DFT results

formula & symmetry & case & functional & remark & result & experiment \\
\hline
In4GaAl3N8 & #6 & neutral vacancy on the indium sublattice (site 4 of 4), 32-atom supercell & DFT-HSE06 & - & computed widest gap near the Fermi level 0.390 eV; computed gap between filled and empty levels 0.390 eV; net spin moment of the cell 3 μB; largest spin moment on one atom 0.630 μB & - \\
Cd4Hg2Se3Te3 & #156 & - & PBE0 & - & computed widest gap near the Fermi level 1.033 eV; computed gap between filled and empty levels 1.033 eV & - \\
Ga7Te10 & R32 & Mo substituting for Te (site 2 of 5), 1 in 20 & DD-r²SCANH & - & computed widest gap near the Fermi level 1.504 eV; computed gap between filled and empty levels 1.504 eV; net spin moment of the cell 4 μB; largest spin moment on one atom 3.442 μB & - \\
Cd3AsI3 & #6 & zinc dopant on a cadmium site (site 3 of 3), on 1 of 12 sublattice sites & DD-r²SCANH & - & computed widest gap near the Fermi level 2.442 eV; computed gap between filled and empty levels 2.442 eV & - \\
wollastonite-type CaGeO3 & - & - & DFT-HSE06 & - & computed widest gap near the Fermi level 5.432 eV; computed gap between filled and empty levels 5.432 eV & - \\
chalcostibite CuSbS2 & Pnma & Pd substituting for Cu, 1 in 8 & DFT-HSE06 & - & computed widest gap near the Fermi level 1.069 eV; computed gap between filled and empty levels 0.000 eV & undoped CuSbS2 (Pnma): band gap 1.5 eV (approximate) \\
LiNb3O8 & Cm & - & DFT-r2SCAN & - & computed widest gap near the Fermi level 2.768 eV; computed gap between filled and empty levels 2.768 eV & LiNb3O8 (P21/c): band gap 3.89 eV (powder, optical absorption edge) \\
2H-YCuO2 & - & gold dopant on an yttrium site, on 1 of 8 sublattice sites & WC & - & computed widest gap near the Fermi level 1.207 eV; computed gap between filled and empty levels 0.764 eV & undoped YCuO2 (phase not stated): optical gap 3.5 eV \\
Cd3ZnS3Te & #156 & manganese dopant on a zinc site, on 1 of 4 sublattice sites & GW (G0W0@r²SCAN) & - & computed widest gap near the Fermi level 0.569 eV; computed gap between filled and empty levels 0.569 eV & - \\
beta-Y2Si2O7 & #12 & lead dopant on a silicon site, on 1 of 6 sublattice sites & evGW@r²SCAN & - & computed widest gap near the Fermi level 5.922 eV; computed gap between filled and empty levels 5.922 eV & - \\
Mg2ScSbO6 & #146 & neutral vacancy on the antimony sublattice, 40-atom supercell & DFT-HSE06 & - & computed widest gap near the Fermi level 2.479 eV; computed gap between filled and empty levels 1.143 eV; net spin moment of the cell 5 μB; largest spin moment on one atom 0.695 μB & - \\
Ag2CrGaO4 & C2/m & neutral O vacancy (next to 1 Ag and 3 Ga), 32-atom cell & RS-DDH & - & computed widest gap near the Fermi level 1.749 eV; computed gap between filled and empty levels 1.749 eV; net spin moment of the cell 0.000 μB; largest spin moment on one atom 2.575 μB & - \\
ZnAl4O7 & #15 & - & rev-vdW-DF2 & - & computed widest gap near the Fermi level 4.043 eV; computed gap between filled and empty levels 4.043 eV & - \\
Sb6S2Se2Te5 & C2/m & As substituting for Se, 25% As & HSE06+D3(BJ) & - & computed widest gap near the Fermi level 0.345 eV; computed gap between filled and empty levels 0.000 eV & - \\
beta-BiTaO4 & - & gadolinium dopant on a tantalum site (site 1 of 2), on 1 of 4 sublattice sites & DFT-HSE06 & - & computed widest gap near the Fermi level 2.125 eV; computed gap between filled and empty levels 1.984 eV; net spin moment of the cell 7 μB; largest spin moment on one atom 6.904 μB & undoped BiTaO4 (P-1): band gap 2.77 eV (powder, UV-visible diffuse reflectance) \\
B3Si & Imma & Fe substituting for B (site 2 of 4), 1 in 48 & HSEsol & doubtful: the cell isn't fully relaxed & computed widest gap near the Fermi level 1.289 eV; computed gap between filled and empty levels 1.289 eV; net spin moment of the cell 1 μB; largest spin moment on one atom 1.220 μB & undoped B3Si (Imma): band gap 2.0 eV (diffuse reflectance) \\
YIn6GaN8 & P-42m & neutral Y-on-In antisite (site 2 of 3), 32-atom cell & DFT-r2SCAN & - & computed widest gap near the Fermi level 0.715 eV; computed gap between filled and empty levels 0.715 eV & - \\
HgFeC4N4S4 & #82 & - & r²SCAN+rVV10 & - & computed widest gap near the Fermi level 1.330 eV; computed gap between filled and empty levels 0.332 eV & - \\
Mg3Ni5O8 & #166 & chromium dopant on a nickel site (site 1 of 3), on 1 of 10 sublattice sites & DFT-HSE06 & not the ground state & computed widest gap near the Fermi level 3.511 eV; computed gap between filled and empty levels 0.000 eV; net spin moment of the cell 20 μB; largest spin moment on one atom 2.859 μB & - \\
Sr4PbSe5 & I4/m & neutral Pb-on-Sr antisite, 30-atom cell & DFT-HSE06 & - & computed widest gap near the Fermi level 2.702 eV; computed gap between filled and empty levels 2.702 eV & - \\
NaNiAsO4 & #148 & tin dopant on an arsenic site, on 1 of 6 sublattice sites & r²SCAN+rVV10 & doubtful & computed widest gap near the Fermi level 1.198 eV & - \\
In3Al3PAs5 & #1 & - & MVS & - & computed widest gap near the Fermi level 2.057 eV; computed gap between filled and empty levels 2.057 eV & - \\
ordered Sr0.5Ca0.5I2 & #10 & bromine dopant on an iodine site (next to 1 Ca and 2 Sr), on 1 of 16 sublattice sites & rVV10 & - & computed widest gap near the Fermi level 3.267 eV; computed gap between filled and empty levels 3.267 eV & - \\
Na2NbVS4 & #187 & - & DFT-HSE06 & - & computed widest gap near the Fermi level 0.408 eV; computed gap between filled and empty levels 0.408 eV & - \\
GdAlO3 & #74 & neutral vacancy on the aluminum sublattice, 40-atom supercell & DFT-HSE06 & doubtful & computed widest gap near the Fermi level 4.655 eV; computed gap between filled and empty levels 0.000 eV; net spin moment of the cell 53 μB; largest spin moment on one atom 6.854 μB & undoped GdAlO3 (Pnma): optical gap 7.08 eV (host exciton energy) \\
SbSeCl & #166 & - & r²SCAN+D3(BJ) & - & computed widest gap near the Fermi level 0.978 eV; computed gap between filled and empty levels 0.978 eV & - \\
CaSb2S4 & #1 & - & DFT-r2SCAN & - & computed widest gap near the Fermi level 1.453 eV; computed gap between filled and empty levels 1.453 eV & - \\
NaNbO3 & #26 & neutral vacancy on the oxygen sublattice (site 2 of 4), 40-atom supercell & DD-r²SCANH & doubtful: a label or description may not fit the structure that was computed & computed widest gap near the Fermi level 3.476 eV & NaNbO3 (Pmc21): optical gap 3.52 eV (at an unstated temperature, from a diffuse-reflectance Tauc plot, on a powder) \\
α-B & R-3m & Be substituting for B (6-fold site), 1 in 48 & PBE0 & doubtful & computed widest gap near the Fermi level 1.207 eV & undoped B (phase not stated): band gap 1.45 eV \\
In4GaBAs6 & #1 & - & DFT-HSE06 & - & computed widest gap near the Fermi level 0.329 eV; computed gap between filled and empty levels 0.329 eV & - \\
ordered CdS0.5Se0.5 & #141 & - & DFT-HSE06 & - & computed widest gap near the Fermi level 0.656 eV; computed gap between filled and empty levels 0.656 eV & - \\
Ag2HgSe2 & #2 & gold dopant on a silver site, on 1 of 14 sublattice sites & rev-vdW-DF2 & - & computed widest gap near the Fermi level 0.585 eV; computed gap between filled and empty levels 0.585 eV & - \\